Calculated properties

At the SevenNet-l3i5+D3(BJ) (machine-learned potential) level, InGaAl4P6 (P3m1) (-1% biaxial strain in the (0001) plane) shows a cell volume per atom of 20.6 Å3/atom.
At the HISS level, Y6Cu2AlIn3 (I4mm) shows a cell volume per atom of 24.3 Å3/atom.
At the r²SCAN level, Rb4BeP2 (R-3m) shows a ΔH_f of -0.49 eV/atom.
According to PET-OMat-S (machine-learned potential), TaNb2VC4 (P3m1) has a wavenumber of the lowest-lying optical phonon at the Brillouin zone centre (negative if imaginary) of 107.7 1/cm.
At the r²SCAN level, Sr2GeSe4 (P2_1/m) shows an average distance from the Se site to the atoms in its nearest-neighbour shell of 2.348 Å.
According to DFT-LDA, barium trisulfide (Aea2) (+1.2% uniaxial strain parallel to [010]) has a cell volume per atom of 26.0 Å3/atom. In the lab, unstrained BaS3 (P21212) shows a volume of 24.16 Å³/atom (diffraction).
At the rVV10 level, TiSSe (P2_1/m) shows a D(E) averaged from about 0.2 eV below to about 0.2 eV above E_F of 0.241 states/eV per atom.
According to vdW-DF-cx, Cd2SeTe (I-42d) has a calculated smallest valence-to-conduction band gap at the same k-point of 0.450 eV.